Simulation summary

* HfAuAl intermetallic in F-43m, +0.5% biaxial strain in the (001) plane: SCAN average volume per atom 20.0 Å^3/atom
* Sc2S2Te in Immm: r2SCAN average volume per atom 25.2 Å^3/atom
* CaZn2La intermetallic in Fm-3m: PET-OMAD-S (machine-learned potential) average volume per atom 24.3 Å^3/atom
* FeSi2 (iron disilicide) in Fm-3m, +1.2% biaxial strain in the (001) plane: r2SCAN average volume per atom 12.8 Å^3/atom [experiment: unstrained FeSi2 (P4/mmm): volume 12.47 Å³/atom (diffraction)]
* Ta2C (tantalum hemicarbide) in R-3m: LDA average volume per atom 13.4 Å^3/atom [experiment: Ta2C (P-3m1): volume 13.77 Å³/atom (293 K, diffraction)]
* ordered Sc0.25In0.25Al0.5N in C2/m, at 2 GPa: PET-OMat-S (machine-learned potential) average volume per atom 10.2 Å^3/atom
* TiIrRhGa intermetallic in F-43m: r2SCAN average volume per atom 14.2 Å^3/atom
* Sc2TiO5 in Cmc21: HSE06 average volume per atom 12.5 Å^3/atom
* LaH2I in P-3m1: rVV10 average volume per atom 21.1 Å^3/atom
* PtN2O2 in R-3m: LDA (remark: doubtful: it relaxed to a cell whose proportions differ from the given one's by over 8%) average volume per atom 12.3 Å^3/atom
* 1T-hafnium diselenide: rVV10 average volume per atom 25.8 Å^3/atom
* Sc3IrPt2 intermetallic in C2/m: HISS average volume per atom 17.3 Å^3/atom
* Ta2V3N5 (tantalum vanadium nitride) in P-6m2: PBEsol average volume per atom 9.3 Å^3/atom
* V2S5 (vanadium pentasulfide) in P21/m, +0.5% biaxial strain in the (001) plane: r²SCAN+rVV10 average volume per atom 20.3 Å^3/atom
* ordered PbS0.5Se0.25Te0.25 in P4mm, +4.5% uniaxial strain along [100]: MS-PBEl average volume per atom 30.5 Å^3/atom
* Hf3Al2B4 (hafnium aluminum boride) in R32: r²SCAN+SOC average volume per atom 12.4 Å^3/atom
* TaMoRu3Ir3 intermetallic in P-6m2: PET-OMAD-S (machine-learned potential) average volume per atom 14.2 Å^3/atom
* MoTaAlC (molybdenum tantalum aluminum carbide) in P-6m2: MACE-MPA-0 (machine-learned potential) average volume per atom 13.8 Å^3/atom
* In4NPAs2 in R3m, +2% uniaxial strain along [1-100]: HISS average volume per atom 23.9 Å^3/atom
* GaAl3BP5 in R3m: PET-OMat-S+D3(BJ) (machine-learned potential) average volume per atom 18.5 Å^3/atom
* In4NAs3 in Cm: HSE06 average volume per atom 24.6 Å^3/atom
* Pt6ZnSb (platinum zinc antimonide) in Fm-3m: PBEsol average volume per atom 15.4 Å^3/atom
* SnSi2C3 in Imm2: r2SCAN average volume per atom 12.0 Å^3/atom
* Tl2GeS in I-42d: r2SCAN average volume per atom 30.4 Å^3/atom
* TaNbCS2 in C2/m: rVV10 average volume per atom 16.4 Å^3/atom
* Te2O3F2 in P-1, +2% biaxial strain in the (001) plane: BEEF-vdW average volume per atom 16.9 Å^3/atom
* LaSc3InN5 (lanthanum scandium indium nitride) in Imm2: PBEsol average volume per atom 12.9 Å^3/atom
* SrZnGa2O5 in C2: SevenNet-0+D3(BJ) (machine-learned potential) average volume per atom 13.1 Å^3/atom
* LaAu4Zn intermetallic in F-43m: PET-OMAD-S (machine-learned potential) average volume per atom 19.9 Å^3/atom
* Ca2FeCo3Si2P2 in C2, +2.4% biaxial strain in the (001) plane: optB88-vdW average volume per atom 15.2 Å^3/atom
* ordered ScP0.25As0.75 in Cmmm, -3% uniaxial strain along [010]: PBEsol average volume per atom 18.9 Å^3/atom
* MgNi3S4 (magnesium nickel sulfide) in P-43m: vdW-DF3-opt2 average volume per atom 16.7 Å^3/atom